Simulation summary

Formula & Symmetry & System & Theory & Atomic volume [Å^3/atom] & measured \\
\hline
Fe1 Sb4 Ti1 & P4/nbm, no. 125 & - & r²SCAN & 21.4 & - \\
In2Ga3N5 & Pna21 & - & r²SCAN & 12.9 & - \\
In1 Sn1 V6 & Amm2, no. 38 & no spin & r²SCAN & 15.2 & - \\
Br1 Cl2 Fe1 & C2/c, no. 15 & - & r2SCAN+U+rVV10 & 26.6 & - \\
NdCoGe & P4/nmm & - & r²SCAN & 20.1 & volume 19.38 Å³/atom (diffraction) \\
Mo1 N6 Zr3 & R3, no. 146 & - & r²SCAN & 12.5 & - \\
S1 Sb4 Tl2 & R$\bar{3}$m, no. 166 & - & r2SCAN+rVV10 & 32.6 & - \\
Ge2 Ru3 & Pnma, no. 62 & - & r²SCAN & 14.0 & - \\
Nb4 Si3 & Cmcm, no. 63 & - & r²SCAN & 15.9 & - \\
Cu1 Fe1 Hf2 O6 & Pc, no. 7 & - & r2SCAN+U & 12.2 & - \\
Bi2CuInO6 & P1 & - & r2SCAN+rVV10 & 12.8 & - \\
Ga1 Mn2 Na2 Te5 & C2, no. 5 & - & r²SCAN & 32.2 & - \\
K2NiF4-type Ca$_2$SiO$_4$ & I4/mmm, no. 139 & - & r²SCAN & 10.6 & Ca2SiO4 (P21/c): volume 12.38 Å³/atom (diffraction) \\
WZ AlAs & - & - & r2SCAN+rVV10 & 22.7 & AlAs (F-43m): volume 22.67 Å³/atom (diffraction) \\
ZrMnAu2 & P4/nmm & - & r²SCAN & 18.1 & - \\
F4 Fe1 & I4$_1$/amd, no. 141 & - & r2SCAN+U & 13.9 & - \\